{"compound": "GdN", "space_group": "Fm-3m", "system": "at 12 GPa", "method": "HSE06", "magnetic moment per atom [Bohr magnetons per atom]": 3.5, "observed": "GdN (Fm-3m) at ambient pressure: saturation moment per atom = 3.3 μB (0 K)"}
{"compound": "cubic perovskite KCrF3", "system": "2 GPa", "method": "SevenNet-0 (machine-learned potential)", "mean atomic volume [Å³ per atom]": 15, "observed": "KCrF3 (I4/mcm) at ambient pressure: volume = 14.69 Å³/atom (diffraction)"}
{"compound": "indium scandium nitride In5ScN6", "space_group": "R3, rhombohedral", "method": "GFN1-xTB (tight binding)", "mean atomic volume [Å³ per atom]": 15}
{"compound": "1T'-TaTe2", "space_group": "C2/m", "system": "-1.5% biaxial strain in the (001) plane, other dimensions held", "method": "r²SCAN+D3(BJ)", "⟨dNN⟩ [Å]": 2.728, "shortest bond length from Ta to its first coordination sphere [Å]": 2.659, "longest Ta bond length in the first coordination shell [Å]": 2.902}
{"compound": "EuPtIn", "space_group": "Pnma", "method": "PBE+U", "highest spin moment of any atom [μB]": 6.730}
{"compound": "MoVS4", "space_group": "P-6m2", "method": "optB88-vdW", "average DOS within approximately ±0.2 eV of the Fermi level [states/eV per atom]": 0.330, "spin polarisation in the vicinity of the Fermi level [%]": -37.33, "highest spin moment of any atom [μB]": 0.687}
{"compound": "molybdenum chromium nitride Mo3CrN4", "space_group": "C2/m, monoclinic", "system": "15 GPa", "method": "r2SCAN", "average DOS within approximately ±0.4 eV of the Fermi level [states/eV per atom]": 0.402, "highest spin moment of any atom [μB]": 1.903}
{"compound": "antifluorite Na2S", "space_group": "Fm-3m", "method": "PBEsol", "mean atomic volume [Å³ per atom]": 23, "observed": "volume = 23.39 Å³/atom (diffraction)"}
{"compound": "cobalt iridium nickel silicide CoIrNi2Si8", "space_group": "R-3m, rhombohedral", "system": "ε_[0001] = +1%, uniaxial", "method": "r2SCAN", "average DOS within approximately ±0.4 eV of the Fermi level [states/eV per atom]": 0.184}
{"compound": "cubic RbPbBr3", "space_group": "Pm-3m, cubic", "method": "revPBE+D3(BJ)", "mean atomic volume [Å³ per atom]": 42}
{"compound": "gallium nitride GaN", "system": "biaxial ε∥ = -1.5%, (11-20) plane", "method": "SCAN", "strain energy per atom [meV/atom]": 5.544, "average in-plane stress (tensile positive) [GPa]": -6.284}
{"compound": "MgSnP2", "space_group": "P3m1", "method": "PBE", "incompressibility [GPa]": 52}
{"compound": "thallium aluminum fluoride TlAlF4", "space_group": "I4/mcm, tetragonal", "system": "biaxial ε∥ = +0.75%, (110) plane", "method": "PBEsol", "strain energy per atom [meV/atom]": 0.527, "average in-plane stress (tensile positive) [GPa]": 1.002}
{"compound": "fluorite MgF2", "space_group": "Fm-3m", "system": "-3% uniaxial strain along [110], other dimensions held", "method": "PET-OMAD-S (machine-learned potential)", "strain energy per atom [meV/atom]": 4.907, "uniaxial normal stress (compression negative) [GPa]": -5.469}
{"compound": "TlSbSeTe", "space_group": "Pmm2", "method": "LDA", "calculated E_gap [eV]": 0.0}
{"compound": "ordered CoNiSi0.5Ge1.5", "space_group": "Pm, monoclinic", "system": "biaxial ε∥ = +0.8%, (001) plane", "method": "PBEsol", "average DOS within approximately ±0.2 eV of the Fermi level [states/eV per atom]": 0.373, "strain energy per atom [meV/atom]": 1.319, "average in-plane stress (tensile positive) [GPa]": 2.233}
{"compound": "alpha-Pt2Si", "method": "PBE", "average DOS within approximately ±0.2 eV of the Fermi level [states/eV per atom]": 0.256, "⟨vF⟩ [10⁵ m/s]": 10.46}
{"compound": "Cs4Si3Se3", "space_group": "Fmm2", "method": "PBEsol", "average DOS within approximately ±0.2 eV of the Fermi level [states/eV per atom]": 0.268}
{"compound": "Ni", "space_group": "Fm-3m", "method": "PBE+D2", "magnetic moment per atom [Bohr magnetons per atom]": 0.7, "observed": "saturation moment per atom = 0.6 μB (bulk)"}
{"compound": "HfW2Mo3N6", "space_group": "P-3m1", "system": "+2.25% biaxial strain in the (11-20) plane, other dimensions held", "method": "PBEsol", "average DOS within approximately ±0.4 eV of the Fermi level [states/eV per atom]": 0.426, "strain energy per atom [meV/atom]": 27.36, "average in-plane stress (tensile positive) [GPa]": 18.52}
{"compound": "ordered W0.5Mo0.5N", "space_group": "P3m1, trigonal", "system": "(0001) in-plane biaxial strain of +3%, no out-of-plane cell relaxation", "method": "PBEsol", "calculated E_gap [eV]": 0.0}
{"compound": "PbSiCSn", "space_group": "Pmm2, orthorhombic", "system": "ε_[010] = -1%, uniaxial", "method": "rev-vdW-DF2", "mean atomic volume [Å³ per atom]": 23}
{"compound": "Hf2CN", "space_group": "R-3m, rhombohedral", "method": "PBE", "average DOS within approximately ±0.2 eV of the Fermi level [states/eV per atom]": 0.225}
{"compound": "BVO4", "space_group": "I-4, tetragonal", "method": "vdW-DF", "calculated E_gap [eV]": 2.8}
{"compound": "TaVC2", "space_group": "P4/mmm", "method": "PBEsol", "remark": "without LO-TO splitting", "highest-frequency Γ mode without LO–TO splitting [cm^-1]": 700}
{"compound": "Ti3Mo3Co7 intermetallic", "space_group": "R3m, rhombohedral", "system": "biaxial ε∥ = +1.5%, (11-20) plane", "method": "PBEsol", "lattice constant c [Å]": 25.41, "mass density [g/cm^3]": 8.614, "⟨dNN⟩ [Å]": 2.447, "shortest bond length from Co to its first coordination sphere [Å]": 2.322, "longest Co bond length in the first coordination shell [Å]": 2.877, "perpendicular strain ε⊥ along the (11-20) normal [%]": -1.052}
{"compound": "ordered W0.5Mo0.5S2", "space_group": "P-6m2, hexagonal", "system": "+3.6% uniaxial deformation along [0001], cell otherwise fixed", "method": "HSE06@PBE", "calculated E_gap [eV]": 1.5, "observed": "unstrained W0.5Mo0.5S2 (alloy, P63/mmc): band gap = 1.4 eV (photoluminescence at ambient conditions)"}
{"compound": "rhombohedral BaTiO3", "system": "biaxial ε∥ = +1%, (0001) plane", "method": "AM05", "orientationally averaged effective hole mass (harmonic average) [m_e]": 1.361, "strain energy per atom [meV/atom]": 2.126, "average in-plane stress (tensile positive) [GPa]": 2.880}
{"compound": "NaRhGe3", "space_group": "I4mm", "method": "PBEsol", "c-axis resistivity–mean free path product [10⁻¹⁶ Ω m²]": 15.82}
{"compound": "alpha-WO3", "space_group": "P4/ncc, tetragonal", "method": "PBEsol", "lattice parameter a [Å]": 5.272, "lattice constant c [Å]": 7.833, "mass density [g/cm^3]": 7.073, "⟨dNN⟩ [Å]": 1.837, "minimum W–neighbor distance d_min [Å]": 1.772, "observed": "a = 5.288, c = 7.863 Å (diffraction); WO3 (P21/c): density = 7.16 g/cm³ (crystalline, approximate)"}
{"compound": "Si3C2Ge", "space_group": "P3m1", "method": "LAK", "average DOS within approximately ±0.4 eV of the Fermi level [states/eV per atom]": 0.203}
{"compound": "cubic double perovskite Ba2ZnWO6", "system": "ε_[110] = -2.4%, uniaxial", "method": "WC", "electron band mass [m_e]": 1.41}